Task: estimate the r2SCANh result for a Se_O center in 3R-CuAlO2 (1 in 14).
Answer: computed largest gap near E_F 2.514 eV and computed gap between the highest occupied and lowest unoccupied levels 2.514 eV

Q: What does DD-r2SCANH give for Te4O9 in R-3, no. 148?
A: The computed largest gap near E_F is 3.703 eV and the computed gap between the highest occupied and lowest unoccupied levels is 3.703 eV.

Q: What does r²SCAN give for Hg substituting for Ga in AgCuInGaTe4 in I-4 (12.5% Hg)?
A: The computed largest gap near E_F is 0.490 eV and the computed gap between the highest occupied and lowest unoccupied levels is 0.000 eV.

Q: What does HSE12 give for a Ge_Ga center (site 6 of 7) in Ga7P6As in R3m, no. 160 (1 in 21)?
A: The computed largest gap near E_F is 1.604 eV and the computed gap between the highest occupied and lowest unoccupied levels is 0.000 eV.

Q: What does HSE give for an In_Al center in Sc2GaAlN4 in I-4, no. 82 (1 in 4)?
A: The computed largest gap near E_F is 3.966 eV and the computed gap between the highest occupied and lowest unoccupied levels is 3.966 eV.

Q: What does BLYP give for a Pb_Li center (6-fold site) in Li4NCl in C2/m, no. 12 (under -1.5% of biaxial strain in the (10-10) plane (on the ordered crystal's own axes), 1 in 16)?
A: The computed largest gap near E_F is 0.376 eV and the computed gap between the highest occupied and lowest unoccupied levels is 0.168 eV.

Task: estimate the HISS result for a H_i× center in La3SbO7 in Cmcm, no. 63 (44-atom cell).
Answer: computed largest gap near E_F 3.056 eV, computed gap between the highest occupied and lowest unoccupied levels 1.685 eV, net magnetic moment of the simulation cell (spin only) 1 μ_B and maximum site-projected spin moment 0.183 μ_B

Task: estimate the HSE result for an In_P× center (site 5 of 6) in InGaAl4P6 in P3m1, no. 156 (36-atom cell) (remark: doubtful: the moment doesn't fit the electron count, so bands are partly filled on this k-mesh).
Answer: computed largest gap near E_F 0.580 eV, computed gap between the highest occupied and lowest unoccupied levels 0.000 eV, net magnetic moment of the simulation cell (spin only) 1 μ_B and maximum site-projected spin moment 0.185 μ_B

Q: What does HSE give for a Bi_Ca center (9-fold site) in Ca3Mg2Cu2As4 in P-3m1, no. 164 (1 in 9) (remark: doubtful)?
A: The computed largest gap near E_F is 0.329 eV.

Q: What does HSE give for layered LiNbO2?
A: The computed largest gap near E_F is 2.453 eV and the computed gap between the highest occupied and lowest unoccupied levels is 2.453 eV.

Task: estimate the HSE result for P substituting for O (site 5 of 5) in PbZrO3 in Pbam (1 in 24).
Answer: computed largest gap near E_F 1.076 eV, computed gap between the highest occupied and lowest unoccupied levels 0.947 eV, net magnetic moment of the simulation cell (spin only) 1 μ_B and maximum site-projected spin moment 0.475 μ_B

Q: What does HSE give for a neutral Se interstitial in K3BiAs6Se12 in P-3 (44-atom cell)?
A: The computed largest gap near E_F is 2.136 eV and the computed gap between the highest occupied and lowest unoccupied levels is 2.136 eV.

Q: What does r2SCANh give for a Cl_O center in Ba2OsBiO6 in R-3, no. 148 (1 in 18) (remark: not the ground state)?
A: The computed largest gap near E_F is 1.181 eV, the computed gap between the highest occupied and lowest unoccupied levels is 1.181 eV, the net magnetic moment of the simulation cell (spin only) is 8 μ_B and the maximum site-projected spin moment is 1.625 μ_B.

Q: What does M06-SX give for Sr3CaS4 in Cmmm, no. 65?
A: The computed largest gap near E_F is 3.569 eV and the computed gap between the highest occupied and lowest unoccupied levels is 3.569 eV.

Task: estimate the ωB97X result for a Ge_Hg center in cubic HgTe in F-43m, no. 216 (1 in 16).
Answer: computed largest gap near E_F 4.245 eV and computed gap between the highest occupied and lowest unoccupied levels 4.245 eV
Experiment gives undoped HgTe (F-43m) a band gap of 0 eV (a semimetal, at an unstated temperature).

Task: estimate the HSE result for Ce substituting for Ta in B-Ta2O5 in C2/c (1 in 12) (remark: doubtful: a missing or small moment may come from starting with too little spin, or none).
Answer: computed largest gap near E_F 3.890 eV, computed gap between the highest occupied and lowest unoccupied levels 0.000 eV, net magnetic moment of the simulation cell (spin only) 0.000 μ_B and maximum site-projected spin moment 0.009 μ_B
In the lab, undoped Ta2O5 (phase not stated) shows a band gap of 4.2 eV (300 K).

Task: estimate the revM06 result for a N_O center (2-fold site) in BiO2 in Pnna, no. 52 (1 in 32).
Answer: computed largest gap near E_F 3.725 eV, computed gap between the highest occupied and lowest unoccupied levels 3.725 eV, net magnetic moment of the simulation cell (spin only) 1 μ_B and maximum site-projected spin moment 0.720 μ_B
In the lab, undoped BiO2 (C2/c) shows an optical gap of 2.0 eV (at an unstated temperature).

Task: estimate the DD-r2SCANH result for γ-Ni2SiO4.
Answer: computed largest gap near E_F 4.854 eV, computed gap between the highest occupied and lowest unoccupied levels 4.854 eV and maximum site-projected spin moment 1.725 μ_B
Experimentally, Ni2SiO4 (Pnma) has an ordered moment of 2.03 μB (for Ni, 2 K, neutron powder diffraction).

Task: estimate the GGA-PBEsol result for a V_Zn× center (site 1 of 8) in Zn4S2SeTe in P3m1, no. 156 (48-atom cell).
Answer: computed largest gap near E_F 0.354 eV and computed gap between the highest occupied and lowest unoccupied levels 0.000 eV

Q: What does HSE give for a N_O center (next to 2 Al, 1 Mg and 1 Zn) in MgZnAl4O8 in R3m, no. 160 (1 in 16) (remark: doubtful)?
A: The computed largest gap near E_F is 2.134 eV.

Q: What does GGA-PBEsol give for an O_i× center in FrLiWO4 in I-4, no. 82 (28-atom cell) (remark: doubtful: the cell isn't fully relaxed)?
A: The computed largest gap near E_F is 3.934 eV and the computed gap between the highest occupied and lowest unoccupied levels is 0.653 eV.

Q: What does HSE give for ZrSiC2 in P3m1?
A: The computed largest gap near E_F is 1.532 eV and the computed gap between the highest occupied and lowest unoccupied levels is 1.532 eV.

Q: What does HSE give for Rb2NiAs2 in C2/c, no. 15?
A: The computed largest gap near E_F is 1.541 eV and the computed gap between the highest occupied and lowest unoccupied levels is 1.541 eV.

Task: estimate the HSE result for an I_S center (site 3 of 8) in Cd5Hg3S8 in P3m1, no. 156 (1 in 24) (remark: doubtful).
Answer: computed largest gap near E_F 0.565 eV

Task: estimate the r2SCAN+D3(BJ)-ATM result for Mg3HgZn4Te8 in P3m1, no. 156.
Answer: computed largest gap near E_F 1.098 eV and computed gap between the highest occupied and lowest unoccupied levels 1.098 eV

Task: estimate the MVS result for AgSnAsTe3 in P21/m.
Answer: computed largest gap near E_F 0.550 eV and computed gap between the highest occupied and lowest unoccupied levels 0.550 eV

Task: estimate the HSEsol result for In substituting for Si in Mg2SiO4 in P-3m1 (12.5% In) (remark: doubtful: the cell isn't fully relaxed).
Answer: computed largest gap near E_F 4.053 eV, computed gap between the highest occupied and lowest unoccupied levels 1.861 eV, net magnetic moment of the simulation cell (spin only) 1 μ_B and maximum site-projected spin moment 0.830 μ_B
Experiment gives undoped Mg2SiO4 (forsterite, Pnma) a band gap of 8.7 eV (300 K, normal-incidence specular reflectance).

Task: estimate the B1WC result for Ag substituting for Mg (site 2 of 2) in Mg2ZnWO6 in R3 (1 in 8).
Answer: computed largest gap near E_F 2.509 eV, computed gap between the highest occupied and lowest unoccupied levels 0.000 eV, net magnetic moment of the simulation cell (spin only) 1 μ_B and maximum site-projected spin moment 0.439 μ_B

Task: estimate the r2SCAN+rVV10 result for Ba3Cr2S6 in R-3c (remark: not the ground state).
Answer: computed largest gap near E_F 1.223 eV and computed gap between the highest occupied and lowest unoccupied levels 1.223 eV

Q: What does HSE give for a Pb_Li center in LiScTi2O6 in Pmc21, no. 26 (1 in 4)?
A: The computed largest gap near E_F is 2.553 eV, the computed gap between the highest occupied and lowest unoccupied levels is 0.227 eV, the net magnetic moment of the simulation cell (spin only) is 1 μ_B and the maximum site-projected spin moment is 0.190 μ_B.

Task: estimate the HSE result for a S_Te center in TlSe-type InGaTe2 (25% S).
Answer: computed largest gap near E_F 0.228 eV and computed gap between the highest occupied and lowest unoccupied levels 0.228 eV

Task: estimate the r2SCANh result for a neutral O vacancy (next to 1 Ni and 2 Te) in NiTe2V2O10 in P-1 (30-atom cell).
Answer: computed largest gap near E_F 1.383 eV, computed gap between the highest occupied and lowest unoccupied levels 1.383 eV, net magnetic moment of the simulation cell (spin only) 4 μ_B and maximum site-projected spin moment 1.687 μ_B